DFT results

[WC] Pb₄SeS₃ (space group Pm-3m): polycrystalline shear modulus in the Voigt-Reuss-Hill approximation = 32.78 GPa, VRH Young's modulus = 83.16 GPa, energy relative to the composition-weighted average of PbS and PbSe in their Fm-3m forms = 11.27 meV atom⁻¹, νH = 0.268, vL (polycrystal) = 3.660 km s⁻¹, polycrystalline transverse sound velocity = 2.060 km s⁻¹
[PET-MAD-S 1.6 (machine-learned potential)] Li₃TlSe₃ (space group Pm-3m): polycrystalline shear modulus in the Voigt-Reuss-Hill approximation = 20.87 GPa, VRH Young's modulus = 52.84 GPa, second-order elastic constant C11 = 76.27 GPa, second-order elastic constant C12 = 18.31 GPa, second-order elastic constant C44 = 16.72 GPa, highest zone-center phonon frequency of the computed cell = 225.8 cm-1
[DFT-PBE] ScTaN2O (space group Cmmm): polycrystalline shear modulus in the Voigt-Reuss-Hill approximation = 37.59 GPa, VRH Young's modulus = 104.1 GPa, highest zone-center phonon frequency of the computed cell = 849.8 cm-1, νH = 0.384, vL (polycrystal) = 6.083 km s⁻¹, polycrystalline transverse sound velocity = 2.637 km s⁻¹
[PET-OMAD-S+D3(BJ) (machine-learned potential)] cubic barium stannate (space group Pm-3m): polycrystalline shear modulus in the Voigt-Reuss-Hill approximation = 100.7 GPa, VRH Young's modulus = 249.1 GPa, second-order elastic constant C11 = 299.1 GPa, second-order elastic constant C12 = 87.49 GPa, second-order elastic constant C44 = 97.39 GPa, νH = 0.237; vs measured: shear modulus 99.9 GPa (polycrystal, 95% dense, ultrasonic pulse-echo), Young's modulus 244 GPa (cubic, ceramic), Poisson's ratio 0.22 (ceramic, 298 K, 95% dense, derived from measured E and G)
[MACE-MPA-0+D3(BJ) (machine-learned potential)] Sb₂SSeI₂ (space group Pmc2₁): polycrystalline shear modulus in the Voigt-Reuss-Hill approximation = 10.33 GPa, VRH Young's modulus = 26.75 GPa, νH = 0.294
[PET-MAD-S 1.6 (machine-learned potential)] RuRh₃Al₄ (space group Im-3m): polycrystalline shear modulus in the Voigt-Reuss-Hill approximation = 115.2 GPa, VRH Young's modulus = 286.0 GPa, highest zone-center phonon frequency of the computed cell = 346.8 cm-1, energy relative to the composition-weighted average of RhAl and RuAl in their Pm-3m forms = -39.47 meV atom⁻¹, νH = 0.242, vL (polycrystal) = 6.461 km s⁻¹
[PBE+D3(BJ)] Ga₄Te₂SeS (space group P3m1): polycrystalline shear modulus in the Voigt-Reuss-Hill approximation = 17.72 GPa, VRH Young's modulus = 44.40 GPa, second-order elastic constant C11 = 81.29 GPa, second-order elastic constant C12 = 20.85 GPa
[PET-MAD-S 1.6+D3(BJ) (machine-learned potential)] Bi₂Sb₂Se₃Te₃ (space group Pm): polycrystalline shear modulus in the Voigt-Reuss-Hill approximation = 17.96 GPa, VRH Young's modulus = 45.76 GPa, νH = 0.274
[DFT-PBEsol] Al3InP4 (space group P-43m): polycrystalline shear modulus in the Voigt-Reuss-Hill approximation = 41.44 GPa, VRH Young's modulus = 106.4 GPa, energy relative to the composition-weighted average of AlP and InP in their F-43m forms = 8.097 meV atom⁻¹, νH = 0.283, empirical-model Hv = 6.258 GPa, vL (polycrystal) = 6.680 km s⁻¹
[MACE-MPA-0 (machine-learned potential)] Nb5VN6 (space group P-6): polycrystalline shear modulus in the Voigt-Reuss-Hill approximation = 83.27 GPa, VRH Young's modulus = 226.2 GPa, second-order elastic constant C11 = 389.8 GPa, second-order elastic constant C12 = 242.5 GPa, second-order elastic constant C13 = 166.4 GPa, second-order elastic constant C33 = 461.4 GPa
[PET-OMat-S (machine-learned potential)] Al₂AsP (space group Cm): polycrystalline shear modulus in the Voigt-Reuss-Hill approximation = 42.94 GPa, VRH Young's modulus = 108.1 GPa, highest zone-center phonon frequency of the computed cell = 407.6 cm-1, energy relative to the composition-weighted average of AlAs and AlP in their P63mc forms = 6.622 meV atom⁻¹, νH = 0.258, empirical-model Hv = 6.485 GPa
[MEAM (force field)] B2 NiAl (space group Pm-3m): polycrystalline shear modulus in the Voigt-Reuss-Hill approximation = 72.36 GPa, VRH Young's modulus = 188.5 GPa, second-order elastic constant C11 = 202.0 GPa, second-order elastic constant C12 = 137.2 GPa, second-order elastic constant C44 = 122.8 GPa, νH = 0.302; vs measured: shear modulus 70 GPa (single crystal, aggregate average of measured single-crystal constants), Young's modulus 190 GPa, C11 204.6 GPa (single crystal), C12 135.4 GPa (single crystal), C44 116 GPa, Poisson's ratio 0.31 (single crystal, aggregate average of measured single-crystal constants)
[DFT (LDA)] Mg₂SeS (space group Cm): polycrystalline shear modulus in the Voigt-Reuss-Hill approximation = 15.68 GPa, VRH Young's modulus = 42.92 GPa, νH = 0.369, vL (polycrystal) = 5.234 km s⁻¹, polycrystalline transverse sound velocity = 2.385 km s⁻¹, θD from elastic constants = 277.3 K
[PET-OMAD-S (machine-learned potential)] Ga₄Sb₃As (space group P-43m): polycrystalline shear modulus in the Voigt-Reuss-Hill approximation = 29.63 GPa, VRH Young's modulus = 74.71 GPa, energy relative to the composition-weighted average of GaSb and GaAs in their F-43m forms = 15.21 meV atom⁻¹
[PET-OMat-S+D3(BJ) (machine-learned potential)] Ga₄TeSe₂S (space group P2/m): polycrystalline shear modulus in the Voigt-Reuss-Hill approximation = 16.84 GPa, VRH Young's modulus = 42.59 GPa
[MACE-MPA-0+D3(BJ) (machine-learned potential)] CaSn₃S₄ (space group Pm-3m): polycrystalline shear modulus in the Voigt-Reuss-Hill approximation = 21.40 GPa, VRH Young's modulus = 57.54 GPa, second-order elastic constant C11 = 123.7 GPa, second-order elastic constant C12 = 30.42 GPa, second-order elastic constant C44 = 11.93 GPa, highest zone-center phonon frequency of the computed cell = 196.8 cm-1
[MACE-MPA-0 (machine-learned potential)] Cr3Mo (space group Fm-3m): polycrystalline shear modulus in the Voigt-Reuss-Hill approximation = 110.9 GPa, VRH Young's modulus = 291.0 GPa, highest zone-center phonon frequency of the computed cell = 291.0 cm-1, mixing enthalpy (reference states: Cr and Mo, both in space group Im-3m) = 74.40 meV atom⁻¹, νH = 0.312, vL (polycrystal) = 7.091 km s⁻¹
[PET-MAD-S 1.6 (machine-learned potential)] Al₄SbAs₃ (space group P-43m): polycrystalline shear modulus in the Voigt-Reuss-Hill approximation = 36.49 GPa, VRH Young's modulus = 91.40 GPa, highest zone-center phonon frequency of the computed cell = 379.4 cm-1, energy relative to the composition-weighted average of AlAs and AlSb in their F-43m forms = 31.59 meV atom⁻¹
[PET-OMAD-S (machine-learned potential)] Zn₃Hg₃S₄Se₂ (space group P1): polycrystalline shear modulus in the Voigt-Reuss-Hill approximation = 22.00 GPa, VRH Young's modulus = 59.09 GPa, highest zone-center phonon frequency of the computed cell = 314.3 cm-1, energy relative to the composition-weighted average of Hg₃S₂Se and Zn₃S₂Se in their Cm forms = 16.14 meV atom⁻¹
[PET-OMAD-S (machine-learned potential)] Lu4Se3S (space group Pm-3m): polycrystalline shear modulus in the Voigt-Reuss-Hill approximation = 16.86 GPa, VRH Young's modulus = 47.48 GPa, highest zone-center phonon frequency of the computed cell = 223.4 cm-1, energy relative to the composition-weighted average of LuS and LuSe in their Fm-3m forms = 16.52 meV atom⁻¹
[PET-OMat-S (machine-learned potential)] MoWGe₂Si₂ (space group I4₁md): polycrystalline shear modulus in the Voigt-Reuss-Hill approximation = 137.7 GPa, VRH Young's modulus = 329.3 GPa, highest zone-center phonon frequency of the computed cell = 353.2 cm-1, energy relative to the composition-weighted average of WGeSi and MoGeSi in their I4mm forms = -1.227 meV atom⁻¹
[MACE-MPA-0 (machine-learned potential)] MgCd2Zn3O6 (space group P31m): polycrystalline shear modulus in the Voigt-Reuss-Hill approximation = 29.68 GPa, VRH Young's modulus = 81.47 GPa, highest zone-center phonon frequency of the computed cell = 531.8 cm-1, energy relative to the composition-weighted average of CdZnO₂ and MgZnO₂ in their P3m1 forms = -5.048 meV atom⁻¹, νH = 0.372, vL (polycrystal) = 5.184 km s⁻¹
[SevenNet-l3i5 (machine-learned potential)] Mg2ZnAl2Si3N8 (space group Pm): polycrystalline shear modulus in the Voigt-Reuss-Hill approximation = 95.21 GPa, VRH Young's modulus = 241.8 GPa, highest zone-center phonon frequency of the computed cell = 959.1 cm-1, energy relative to the composition-weighted average of Zn₃Al₂Si₃N₈ and Mg₃Al₂Si₃N₈ in their Pm forms = 0.161 meV atom⁻¹
[PET-OMat-S (machine-learned potential)] Ba4Si7Ge (space group C2): polycrystalline shear modulus in the Voigt-Reuss-Hill approximation = 27.76 GPa, VRH Young's modulus = 69.32 GPa, highest zone-center phonon frequency of the computed cell = 384.3 cm-1, energy relative to the composition-weighted average of BaGe₂ and BaSi₂ in their I41/amd forms = 4.365 meV atom⁻¹
[PET-MAD-S 1.6 (machine-learned potential)] Ca₃Ag₃P₂As (space group P-62m): polycrystalline shear modulus in the Voigt-Reuss-Hill approximation = 41.73 GPa, VRH Young's modulus = 104.1 GPa, second-order elastic constant C11 = 119.6 GPa, second-order elastic constant C12 = 39.67 GPa, second-order elastic constant C13 = 43.42 GPa, second-order elastic constant C33 = 128.1 GPa
[MACE-MPA-0 (machine-learned potential)] HfSnS₄ (space group Imma): polycrystalline shear modulus in the Voigt-Reuss-Hill approximation = 23.74 GPa, VRH Young's modulus = 60.04 GPa, νH = 0.265, vL (polycrystal) = 3.882 km s⁻¹, polycrystalline transverse sound velocity = 2.197 km s⁻¹, θD from elastic constants = 252.4 K
[MACE-MPA-0 (machine-learned potential)] AgInGe2O6 (space group R-3): polycrystalline shear modulus in the Voigt-Reuss-Hill approximation = 22.09 GPa, VRH Young's modulus = 60.32 GPa, second-order elastic constant C11 = 237.2 GPa, second-order elastic constant C12 = 89.24 GPa, second-order elastic constant C13 = 23.93 GPa, second-order elastic constant C33 = 69.84 GPa
[DFT-PBE] GaAl2AsSb2 (space group P3m1): polycrystalline shear modulus in the Voigt-Reuss-Hill approximation = 31.25 GPa, VRH Young's modulus = 78.08 GPa, second-order elastic constant C11 = 97.86 GPa, second-order elastic constant C12 = 32.04 GPa, second-order elastic constant C13 = 25.16 GPa, second-order elastic constant C33 = 106.3 GPa
[DFT-PBEsol] HgGa2Te4 (space group I-42m): polycrystalline shear modulus in the Voigt-Reuss-Hill approximation = 16.35 GPa, VRH Young's modulus = 42.12 GPa, second-order elastic constant C11 = 52.62 GPa, second-order elastic constant C12 = 36.44 GPa, second-order elastic constant C13 = 21.87 GPa, second-order elastic constant C33 = 40.99 GPa
[PET-OMAD-S (machine-learned potential)] Pb4Te3S (space group Pm-3m): polycrystalline shear modulus in the Voigt-Reuss-Hill approximation = 21.35 GPa, VRH Young's modulus = 55.27 GPa, νH = 0.294, vL (polycrystal) = 3.003 km s⁻¹, polycrystalline transverse sound velocity = 1.621 km s⁻¹, θD from elastic constants = 170.1 K
[DFT-PBE] InCu₃O₂ (space group R-3m): polycrystalline shear modulus in the Voigt-Reuss-Hill approximation = 8.42 GPa, VRH Young's modulus = 23.82 GPa, second-order elastic constant C11 = 64.68 GPa, second-order elastic constant C12 = 37.02 GPa, second-order elastic constant C13 = 39.28 GPa, second-order elastic constant C33 = 59.16 GPa
[PET-MAD-S 1.6 (machine-learned potential)] MoSi₃C₄ (space group P3m1): polycrystalline shear modulus in the Voigt-Reuss-Hill approximation = 125.3 GPa, VRH Young's modulus = 313.3 GPa, second-order elastic constant C11 = 396.0 GPa, second-order elastic constant C12 = 111.5 GPa, second-order elastic constant C13 = 104.2 GPa, second-order elastic constant C33 = 449.5 GPa